* 3C-CSi (space group F-43m): r²SCAN+D3 a-axis length 4.342 Å [lab value: a = 4.36 Å (β, cubic, 300 K)]
* B6Ce (space group Pm-3m): rVV10 P-wave velocity 8.28 km/s, transverse sound velocity v_t 4.93 km/s, Debye temperature (Θ_D) 727 K [lab value: Debye temperature 381 K (298 K, from elastic constants)]
* Co2TiSi (space group Fm-3m): r²SCAN+D3 a-axis length 5.684 Å [lab value: a = 5.743 Å]
* orthorhombic perovskite NaO3Os: r²SCAN+D4 a-axis length 5.367 Å, unit cell dimension b 7.548 Å, c-axis lattice parameter 5.301 Å [lab value: a = 5.384, b = 7.58, c = 5.328 Å (synchrotron powder XRD, on the paper's own axes)]
* wurtzite BeO (space group P63mc): revPBE ε_∞ 3.10 [lab value: electronic permittivity 3 (alpha, 300 K, approximate)]
* orthorhombic Se2Si: r²SCAN+rVV10 cohesive energy per atom 3.90 eV per atom [lab value: Se2Si (phase not stated): cohesive energy 3.61 eV per atom (heats of formation)]
* C15 Bi2Cs: PBE+D3 V/N 37.8 Å3/atom
* HgCl (space group I4/mmm): BEEF-vdW calculated band gap 2.81 eV [lab value: band gap 3.5 eV]